Crystal; Space group; System; Functional; Remark; Result; expt.
Hg2Zn2S3Te; P3m1; (11-20) surface, 8.1 Å film; HISS; -; computed direct gap E_g,dir 2.114 eV; -
Ba2Zr3O8(1 1 0) slab; C2/m, monoclinic; t_film = 5.7 Å; HSEsol; -; computed direct gap E_g,dir 4.995 eV; -
Ga4AlN2P3(11-20) slab; R3m, rhombohedral; t_film = 7.2 Å; optB88-vdW; -; computed direct gap E_g,dir 1.120 eV; -
Ga2NP; Pmc21, orthorhombic; -; DFT (r2SCAN); -; computed direct gap E_g,dir 0.590 eV; -
Ba3MoO6; C2/m; (010) surface, 6.0 Å film; hybrid DFT (HSE06); -; computed direct gap E_g,dir 3.568 eV; -
Sn2GeSe3; P3m1, trigonal; -; DFT (r2SCAN); -; computed direct gap E_g,dir 0.374 eV; -
CaSn2S5; Pmmn, orthorhombic; 2D slab, number of layers: 2; HISS; -; "computed direct gap E_g,dir 2.824 eV; hole effective mass (harmonic mean over directions) 0.658 m₀"; -
GaB2P3(1 0 0) slab; Imm2, orthorhombic; t_film = 5.1 Å; N12; doubtful: the gap is so narrow that the bands may be crossed or inverted; computed direct gap E_g,dir 0.327 eV; -
RbNbCl6(11-20) slab; R-3m, rhombohedral; t_film = 19.2 Å; HSE12s; -; computed direct gap E_g,dir 3.371 eV; -
beta-CsBiS2(0 0 1) slab; -; t_film = 3.6 Å; HSE12s; -; computed direct gap E_g,dir 2.887 eV; bulk CsBiS2 (β, CsSbS2 type, P21/c): band gap = 1.43 eV
SrInClBr2; P21/m; (010) surface, 11.8 Å film; DFT (r2SCAN); -; computed direct gap E_g,dir 3.651 eV; -
CuBSSe; Cc, monoclinic; -; HISS; -; computed direct gap E_g,dir 2.795 eV; -
InSbSe3; Cmc21; sheet, 2 layers; GW (G₀W₀@PBEsol); -; computed direct gap E_g,dir 1.460 eV; bulk InSbSe3 (Pnma): band gap = 0.92 eV (optical measurement)
BaAs2Te2Se6; P-1; (110) surface, 4.3 Å film; hybrid DFT (HSE06); -; computed direct gap E_g,dir 1.842 eV; -
CdHg4Se2Te3; R3m; (11-20) surface, 6.8 Å film; HSE12s; -; computed direct gap E_g,dir 1.504 eV; -
Pb2CdTe3; P-3m1, trigonal; -; hybrid DFT (HSE06); -; computed direct gap E_g,dir 1.242 eV; -